Simulation summary

1. monoclinic SrWO4 [P2_1/c], temperature: 300: r2SCAN+U largest eigenvalue of κ_lat (r2SCAN+U, phonon BTE, T = 300 K) 1.33 W m⁻¹ K⁻¹, r2SCAN+U BTE mean phonon thermal conductivity at 300 K neglecting phonon-isotope scattering 1.16 W m⁻¹ K⁻¹, four-phonon scattering fraction for heat-carrying modes at 300 K from the Boltzmann transport equation with r2SCAN+U 14.7 %, phonon mean free path at 50% cumulative lattice thermal conductivity at 300 K (BTE, r2SCAN+U) 6.7 nm, r2SCAN+U phonon thermal conductivity in the a direction at 300 K from Boltzmann transport theory 0.90 W m⁻¹ K⁻¹, r2SCAN+U phonon thermal conductivity in the b direction at 300 K from the Boltzmann transport equation 1.26 W m⁻¹ K⁻¹; vs expt.: SrWO4 (I41/a): thermal conductivity 3.133 W/(m K) (in the basal plane, 303.15 K, laser flash diffusivity with DSC specific heat)
2. trigonal NaAgCo2O4 [P-3m1], temperature: 300: r2SCAN+U largest eigenvalue of κ_lat (r2SCAN+U, phonon BTE, T = 300 K) 59.63 W m⁻¹ K⁻¹, r2SCAN+U BTE mean phonon thermal conductivity at 300 K neglecting phonon-isotope scattering 44.53 W m⁻¹ K⁻¹, four-phonon scattering fraction for heat-carrying modes at 300 K from the Boltzmann transport equation with r2SCAN+U 8.3 %, phonon mean free path at 50% cumulative lattice thermal conductivity at 300 K (BTE, r2SCAN+U) 52.4 nm, r2SCAN+U phonon thermal conductivity in the a direction at 300 K from Boltzmann transport theory 59.63 W m⁻¹ K⁻¹, r2SCAN+U phonon thermal conductivity in the b direction at 300 K from the Boltzmann transport equation 59.63 W m⁻¹ K⁻¹